DFT results

In the lab, CdO (Fm-3m) shows a volume of 12.94 Å³/atom (diffraction). With HSE, we obtain for CdO [R3m, #160] an atomic volume of 16.3 Å³ per atom. Calculations on Co4PtNi [P6/mmm] with PET-OMat-S (machine-learned potential) (remark: without LO-TO splitting) yield a highest phonon wavenumber at q = 0 (without LO–TO splitting) of 277 cm^-1. Calculations on CuIn3As2S2 [P-4m2, #115] with HSE yield a heat of formation of -0.47 eV atom⁻¹. With MACE-MPA-0 (machine-learned potential), we obtain for TiHf2NbC4 [Pmm2, #25] (remark: without LO-TO splitting) a highest phonon wavenumber at q = 0 (without LO–TO splitting) of 667 cm^-1. Calculations on A15 Mo3Ir (under an applied pressure of 7.5 GPa) with HSEsol yield an atomic volume of 14.5 Å³ per atom. Calculations on MgNaAgSnS4 [I-4] (+2.4% uniaxial strain along [001]) with PET-OMat-S (machine-learned potential) yield an atomic volume of 25.6 Å³ per atom. Calculations on NbW2CN2 [Cm, #8] with HSEsol yield an atomic volume of 10.1 Å³ per atom. With LC-ωPBE, we obtain for Mo2SSe2Te [R3m, #160] ((0001)-plane biaxial strain: +2.4%) a computed band gap E_g of 3.55 eV.